rhombohedral Sb (No. 166), under biaxial strain of -2% in the (0001) plane by PBE+D3 → lowest ω_opt(Γ) (< 0 if imaginary) 113.8 cm⁻¹
Na4H3F (No. 123), shear strain of +2.25% between the [110] and [001] directions by BLYP+D3(BJ) → lowest ω_opt(Γ) (< 0 if imaginary) 112.5 cm⁻¹
matlockite-type SrFCl (No. 129), under biaxial strain of -2.4% in the (001) plane by PBEsol → lowest ω_opt(Γ) (< 0 if imaginary) 105.0 cm⁻¹, average high-frequency dielectric constant 3.024, directionally averaged long-wavelength refractive index 1.739, linear birefringence (e-ray index minus o-ray index) -0.022 [measured: unstrained SrFCl (P4/nmm): refractive index = 1.644 (at 589 nm, in the basal plane, grain immersion in white light); unstrained SrFCl (P4/nmm): electronic permittivity = 2.71 (in the basal plane)]
HfO2 (No. 137), uniaxial [100] strain of +1.6% by LDA → lowest ω_opt(Γ) (< 0 if imaginary) 84.36 cm⁻¹, average high-frequency dielectric constant 5.072, directionally averaged long-wavelength refractive index 2.252 [measured: unstrained HfO2 (phase not stated): electronic permittivity = 4 (from refractive index squared), refractive index = 1.95 (infrared)]
gamma-GaSe (No. 160), (0001) in-plane biaxial strain of +2.4%, no out-of-plane cell relaxation by PET-OMAD-S+D3(BJ) (machine-learned potential) → lowest ω_opt(Γ) (< 0 if imaginary) 52.03 cm⁻¹
Hf2Ag (No. 139), external pressure of 3 GPa by PBEsol → lowest ω_opt(Γ) (< 0 if imaginary) 114.8 cm⁻¹
Be2Zn3S3Se2 (No. 160) by MACE-MPA-0+D3(BJ) (machine-learned potential) → lowest ω_opt(Γ) (< 0 if imaginary) 46.47 cm⁻¹
Al2AsSb (No. 160) by PET-OMAD-S (machine-learned potential) → lowest ω_opt(Γ) (< 0 if imaginary) 58.74 cm⁻¹
CuAlCr4S8 (No. 216), under biaxial strain of +0.75% in the (001) plane by CHGNet 0.3.0 (machine-learned potential) → lowest ω_opt(Γ) (< 0 if imaginary) 92.51 cm⁻¹
TiSiO4 (No. 216) by PBEsol → lowest ω_opt(Γ) (< 0 if imaginary) 18.81 cm⁻¹, average high-frequency dielectric constant 2.597, directionally averaged long-wavelength refractive index 1.612, linear birefringence (e-ray index minus o-ray index) 0.000
W2Mo2S5Se3 (No. 156), under biaxial strain of +1.2% in the (0001) plane by GFN1-xTB (tight binding) (remark: doubtful: it relaxed to a cell whose proportions differ from the given one's by over 8%) → lowest ω_opt(Γ) (< 0 if imaginary) 13.24 cm⁻¹
Pb2SSe (No. 160) by PBE → lowest ω_opt(Γ) (< 0 if imaginary) 14.89 cm⁻¹
hexagonal diamond Si (P63/mmc), +1% uniaxial strain along [1-100] by PET-OMat-S (machine-learned potential) → lowest ω_opt(Γ) (< 0 if imaginary) 117.5 cm⁻¹
LaMn2Co3 (No. 191) by MACE-MPA-0 (machine-learned potential) → lowest ω_opt(Γ) (< 0 if imaginary) 61.09 cm⁻¹
SnSi7 (No. 215), under biaxial strain of -1% in the (001) plane by LDA → lowest ω_opt(Γ) (< 0 if imaginary) 88.17 cm⁻¹
CuPt-ordered Ga2PAs (No. 160) by PET-OMat-S+D3(BJ) (machine-learned potential) → lowest ω_opt(Γ) (< 0 if imaginary) 62.57 cm⁻¹
Y3Pt4 (No. 148) by PET-OMat-S (machine-learned potential) → lowest ω_opt(Γ) (< 0 if imaginary) 41.32 cm⁻¹
K4PtNiH4 (No. 123), uniaxial [110] strain of -1% by MACE-MPA-0+D3(BJ) (machine-learned potential) → lowest ω_opt(Γ) (< 0 if imaginary) 32.00 cm⁻¹
NbMo (No. 65), under biaxial strain of +3% in the (100) plane by r²SCAN → lowest ω_opt(Γ) (< 0 if imaginary) 186.3 cm⁻¹
Ga3InSb4 (No. 156) by PBEsol → lowest ω_opt(Γ) (< 0 if imaginary) 29.11 cm⁻¹
Y2MnFeO6 (No. 225) by PET-OMat-S (machine-learned potential) → lowest ω_opt(Γ) (< 0 if imaginary) -312.9 cm⁻¹
CdGeO3 (No. 167) by PBEsol → lowest ω_opt(Γ) (< 0 if imaginary) 58.37 cm⁻¹
Ge2ZrTiO6 (No. 25) by SevenNet-l3i5 (machine-learned potential) → lowest ω_opt(Γ) (< 0 if imaginary) -189.8 cm⁻¹
Cu5Al3 (P-6m2) by EAM (force field) → lowest ω_opt(Γ) (< 0 if imaginary) -81.15 cm⁻¹
NbWMoSi6 (Fmm2) by MACE-MPA-0 (machine-learned potential) → lowest ω_opt(Γ) (< 0 if imaginary) 137.8 cm⁻¹
wurtzite MgS (P63mc) by r²SCAN+D3(BJ)-ATM → lowest ω_opt(Γ) (< 0 if imaginary) 91.54 cm⁻¹, average high-frequency dielectric constant 3.762, directionally averaged long-wavelength refractive index 1.940, linear birefringence (e-ray index minus o-ray index) 0.023 [measured: MgS (Fm-3m): refractive index = 2.271 (at 589 nm, 298 K); MgS (rock-salt, Fm-3m): electronic permittivity = 5.11]
HfVN2 (No. 187), under biaxial strain of +2.4% in the (0001) plane by PBE → lowest ω_opt(Γ) (< 0 if imaginary) 126.8 cm⁻¹
Cd2PbSe3 (No. 119) by PBEsol → lowest ω_opt(Γ) (< 0 if imaginary) 21.21 cm⁻¹
ZrS2, two-dimensional crystal, isotropic in-plane strain of +1.5% by SevenNet-l3i5 (machine-learned potential) → lowest ω_opt(Γ) (< 0 if imaginary) 142.1 cm⁻¹
SiGe (No. 156), external pressure of 2 GPa by PBEsol → lowest ω_opt(Γ) (< 0 if imaginary) 60.18 cm⁻¹
BaSrHf2O6 (No. 44), external pressure of 10 GPa by r²SCAN → lowest ω_opt(Γ) (< 0 if imaginary) 15.68 cm⁻¹, average high-frequency dielectric constant 4.243, directionally averaged long-wavelength refractive index 2.060
tetragonal BaTiO3, under biaxial strain of -1% in the (100) plane by PBEsol → lowest ω_opt(Γ) (< 0 if imaginary) -162.2 cm⁻¹, average high-frequency dielectric constant 6.320, directionally averaged long-wavelength refractive index 2.514 [measured: unstrained BaTiO3 (P4mm): refractive index = 2.365 (at 546 nm); unstrained BaTiO3 (tetragonal perovskite, P4mm): electronic permittivity = 5.3 (single crystal, ellipsometry)]